Simulation summary

| Compound | Space group | System | Theory | Remark | Result | measured |
|---|---|---|---|---|---|---|
| PbSn5O6 | P4mm, no. 99 | - | rev-vdW-DF2 | - | cell length a 3.871 Å; cell parameter along the c axis 14.71 Å; D_calc 6.755 g cm⁻³; ⟨dNN⟩ 2.249 Å; shortest Sn–neighbor distance in the first coordination shell 2.234 Å; longest Sn–neighbour distance in the first coordination sphere 2.268 Å | - |
| ZrVO4 | Pmc21, no. 26 | spin-polarized, FM | DFT (PBEsol) | - | cell length a 3.845 Å; b lattice parameter 9.224 Å; cell parameter along the c axis 5.893 Å; D_calc 3.276 g cm⁻³; ⟨dNN⟩ 1.866 Å | - |
| ordered InGa0.5Al0.5S3 | Cm, no. 8 | biaxially strained by +3% in the (010) plane | DFT (PBEsol) | - | cell length a 13.42 Å; b lattice parameter 3.628 Å; cell parameter along the c axis 10.30 Å; D_calc 3.756 g cm⁻³; ⟨dNN⟩ 2.410 Å; shortest In–neighbor distance in the first coordination shell 2.486 Å | - |
| Ba7V6Al7 | P-3m1 | - | DFT (PBE) | - | cell length a 6.008 Å; cell parameter along the c axis 17.64 Å | - |
| Sr5Co5In | P-6m2 | - | DFT (PBE) | - | cell length a 5.697 Å; cell parameter along the c axis 10.13 Å | - |
| CdSiAs2 | R3m, no. 160 | - | DFT (PBEsol) | - | cell length a 4.095 Å; cell parameter along the c axis 20.22 Å; D_calc 4.925 g cm⁻³; ⟨dNN⟩ 2.409 Å; shortest As–neighbor distance in the first coordination shell 2.288 Å; longest As–neighbour distance in the first coordination sphere 2.648 Å | CdSiAs2 (chalcopyrite, I-42d): density = 5.117 g/cm³ (X-ray) |
| V11MnB6C2 | P2/m | - | DFT (PBE) | - | cell length a 5.636 Å; b lattice parameter 3.013 Å; cell parameter along the c axis 11.27 Å; ∠(a, c) of the conventional cell 90.00 ° | - |
| PbSeO3 | P21/m | +1.6% biaxial strain in the (001) plane | rVV10 | - | cell length a 4.606 Å; b lattice parameter 5.701 Å; cell parameter along the c axis 6.645 Å; D_calc 6.660 g cm⁻³; ⟨dNN⟩ 1.906 Å; shortest Se–neighbor distance in the first coordination shell 1.728 Å | PbSeO3 (P21/m): a = 4.544, b = 5.514, c = 6.634 Å (single crystal, single-crystal X-ray diffraction, on the paper's own axes); unstrained PbSeO3 (molybdomenite, P21/m): density = 7.07 g/cm³ |
| ordered GeS0.5Se0.25Te0.25 | Pm, no. 6 | - | rev-vdW-DF2 | doubtful | cell length a 4.477 Å; longest Te–neighbour distance in the first coordination sphere 3.394 Å | - |
| PtCu2Al6 | I4/mmm, no. 139 | at a pressure of 3 GPa | DFT-LDA | - | cell length a 4.029 Å; cell parameter along the c axis 17.14 Å; D_calc 5.778 g cm⁻³; ⟨dNN⟩ 2.457 Å; average distance from the Pt site to its 8 nearest neighbors 2.510 Å | - |
| CaB2SnO6 | R-3 | - | DFT (PBE) | - | cell length a 4.919 Å; cell parameter along the c axis 16.35 Å; D_calc 4.019 g cm⁻³; ⟨dNN⟩ 1.559 Å; shortest Sn–neighbor distance in the first coordination shell 2.091 Å; longest Sn–neighbour distance in the first coordination sphere 2.091 Å | a = 4.85 Å (nordenskioldine), density = 4.22 g/cm³ (nordenskioldine, dolomite type, calculated from cell, X-ray) |
| ordered In0.5Ga0.125Al0.375N | P3m1, no. 156 | - | r2SCAN meta-GGA | - | cell length a 3.326 Å; cell parameter along the c axis 21.84 Å; D_calc 5.728 g cm⁻³; ⟨dNN⟩ 1.972 Å | - |
| AsPN2Cl4 | Cm, no. 8 | - | PBE+D3(BJ) | - | cell length a 6.661 Å; b lattice parameter 11.49 Å; cell parameter along the c axis 4.975 Å; D_calc 2.404 g cm⁻³; ⟨dNN⟩ 1.860 Å; ∠(a, c) of the conventional cell 90.36 ° | - |
| LaRu2Si2 | I4/mmm, no. 139 | - | DFT (PBEsol) | - | cell length a 4.199 Å; cell parameter along the c axis 9.849 Å; D_calc 7.597 g cm⁻³; ⟨dNN⟩ 2.546 Å | a = 4.22, c = 9.951 Å (diffraction) |
| AgCuZn2 | P4/mmm, no. 123 | - | DFT (PBE) | - | cell length a 3.018 Å; cell parameter along the c axis 6.418 Å; D_calc 8.584 g cm⁻³; ⟨dNN⟩ 2.622 Å | - |
| ordered Sn0.5Ge0.25Si0.25 | C2/m, no. 12 | biaxially strained by +4.5% in the (100) plane | DFT (PBE) | - | cell length a 13.97 Å; b lattice parameter 4.507 Å; cell parameter along the c axis 7.940 Å; D_calc 4.568 g cm⁻³; ⟨dNN⟩ 2.599 Å; shortest Sn–neighbor distance in the first coordination shell 2.726 Å | - |